Experiment gives AgCl (Fm-3m) a volume of 21.33 Å³/atom (diffraction).
Task: estimate the revPBE result for AgCl (P63mc).
Answer: volume 29.5 Å³ per atom

Q: What does GGA-PBEsol give for BiCs3SbBr9 (P3m1)?
A: The volume is 37.6 Å³ per atom.

As measured, Pd3Pb2As (Cmc21) has a volume of 19.69 Å³/atom (diffraction).
Q: What does GGA-PBE give for Pd3Pb2As (R-3m)?
A: The volume is 19.9 Å³ per atom.

Q: What does GGA-PBE give for Li2ClI (R-3m) (-3.6% (10-10) biaxial strain)?
A: The volume is 22.1 Å³ per atom.